Simulation summary

Q: What does SevenNet-0 (machine-learned potential) give for ZrMoN2 (zirconium molybdenum nitride) (space group P-6m2) (remark: without LO-TO splitting)?
A: The highest phonon wavenumber at q = 0 (without LO–TO splitting) is 482 cm⁻¹.

Q: What does PBE+D3(BJ) give for a sheet of TaWS4 (tantalum tungsten sulfide) (space group C2/m) (1-layer slab)?
A: The cleavage energy Ecl is 0.6 J/m2.

Q: What does PBE give for YTaO4 (yttrium tantalate) (space group P2_1) (remark: doubtful: it includes the strain energy of another functional's geometry)?
A: The E_form is -3.2 eV atom⁻¹.
When YTaO4 (M' monoclinic, P2/c) is measured, the formation enthalpy is -2067 kJ/mol (powder, 298 K, oxide melt solution calorimetry with literature oxide enthalpies).

Task: estimate the SevenNet-0 (machine-learned potential) result for ordered Cs0.5Rb0.5BiF4 (space group P2/m).
Answer: V/N 20 Å³/atom

Q: What does SevenNet-0 (machine-learned potential) give for B4C2Ni4ThY (space group Cmmm)?
A: The transverse wave speed cT in a polycrystalline solid is 2.703 km s⁻¹ and the elastic-constant Debye temperature TD is 404.8 K.

Q: What does PBEsol give for the (010) facet of FeSb2 (iron diantimonide) (space group Pnnm) (6.4 Å thin film) (remark: doubtful)?
A: The near-Fermi-level density of states (DOS, window half-width ≈ 0.2 eV) is 0.682 states/eV per atom.

Q: What does PBE give for N substituting for O (site 1 of 4) in CdZn3O4 (space group P3m1) (6.25% N)?
A: The cell parameter a is 3.340 Å, the unit-cell parameter c is 11.04 Å, the ⟨dNN⟩ (dopant site, 4-fold coordination) is 1.973 Å and the relative change in volume per atom is -0.201 %.

Q: What does rSCAN give for the (11-20) surface of Al2PAs (space group R3m) (9.9 Å film)?
A: The theoretical minimum direct band gap is 1.565 eV.